Calculated properties

With DFT-PBE, we obtain for a (0001) slab of Fe₃Sn in P6₃/mmc (slab thickness = 4.3 Å) a density of states within about 0.2 eV of the Fermi energy of 1.115 states/eV per atom, a spin polarization ratio near the Fermi energy of -68.39 % and a highest spin magnetic moment among all atomic sites of 2.472 Bohr magnetons.

Calculations on a (11-20) slab of NbP in P-6m2 (slab thickness = 9.9 Å) with DFT-r2SCAN yield a density of states within about 0.2 eV of the Fermi energy of 0.501 states/eV per atom.

With DFT-PBE, we obtain for Sr2Ag2AsPb in P-6m2 an E_f of -0.54 eV atom⁻¹.

Calculations on hexagonal Y₂O₃ in P-3m1 with RPBE yield a mean atomic volume of 14.2 Å^3/atom. As measured, Y2O3 (Ia-3) has a volume of 14.87 Å³/atom (diffraction).

Calculations on zircon-type BiVO₄ with B3LYP yield a calculated VBM–CBM gap of 4.00 eV.

With DFT-PBEsol, we obtain for a (100) slab of SnSiGe₂ in Pmn2₁ (10.3-Å-thick slab passivated with hydrogen) a VBM depth below vacuum of 4.46 eV.

Calculations on the (001) surface of B19 WIr in Pmma (14.6 Å film) with DFT-PBE yield an E_vac − E_F of 5.08 eV.

Calculations on GeSb₂Se₂Te₂ in R3m with rev-vdW-DF2 yield a mean atomic volume of 28.3 Å^3/atom.

Calculations on the Cu(Co) defect (4-fold site) in Co₅O₈ in F-43m (1-in-10 replacement) with DFT-PBEsol yield a lattice parameter a of 7.936 Å, an average of the 4 shortest interatomic distances from the doping site of 1.922 Å and a change in average atomic volume of 0.311 %.

Calculations on a sheet of In2SeS in P63mc (3 layers) with HSE06@PBE (remark: doubtful) yield a VBM depth below vacuum of 5.87 eV.

With DFT-r2SCAN, we obtain for cotunnite (PbCl₂) a lattice parameter a of 7.658 Å, a b-axis length of 4.550 Å, a lattice parameter c of 9.159 Å, a crystallographic density D_x of 5.788 g/cc, a nearest-neighbor distance averaged over all atoms of 2.857 Å and a minimum distance between any two atoms of 2.835 Å. Experimentally, it has a = 7.608, b = 4.525, c = 9.03 Å (diffraction, on the paper's own axes) and a density of 5.85 g/cm³ (293 K).

Calculations on WMoSe₂Te₂ in Imm2 with PET-MAD-S 1.6+D3(BJ) (machine-learned potential) yield an E_f of -0.43 eV atom⁻¹.

Calculations on a (110) slab of LaH₃ in Fm-3m (slab thickness = 9.7 Å) with DFT-r2SCAN yield an electron affinity χ of 1.51 eV.

With r²SCAN+D4, we obtain for a 2D sheet of BiTeI in P6₃mc (1 monolayer) (remark: doubtful) a VBM depth below vacuum of 5.83 eV.

Calculations on a 2D sheet of MoSSe in Pnma (2-layer-thick film) with r²SCAN+D3(BJ) yield a calculated minimum direct band gap of 1.639 eV.

Calculations on the Mn(Hf) defect in HfTa₂C₃ in I4/mmm (1-in-5 replacement) with DFT-PBEsol yield a density of states within about 0.4 eV of the Fermi energy of 0.332 states/eV per atom.